Computed values

| Formula | Symmetry | System | Theory | Result | experiment |
|---|---|---|---|---|---|
| zinc blende GaP | F-43m, no. 216 | - | SevenNet-l3i5 (machine-learned potential) | mean atomic volume 20.9 Å³/atom | volume = 20.24 Å³/atom (diffraction) |
| Ti2CN | R-3m | -1.2% uniaxial strain along [1-100] | PET-OMat-S (machine-learned potential) | mean atomic volume 9.8 Å³/atom | - |
| CuPt-ordered In0.5Al0.5P | R3m, no. 160 | biaxial ε∥ = -3.6%, (0001) plane | GLLB-SC | CBM effective mass 0.32 m0 | - |
| ZrPdSi2 | Pmn2_1, no. 31 | - | DFT-PBEsol | cell length a 4.000 Å; b lattice parameter 5.842 Å; c 5.272 Å; volumetric mass density 6.841 g/cm³; mean nearest-neighbour (NN) spacing 2.561 Å; minimum first-shell distance around Si 2.494 Å | - |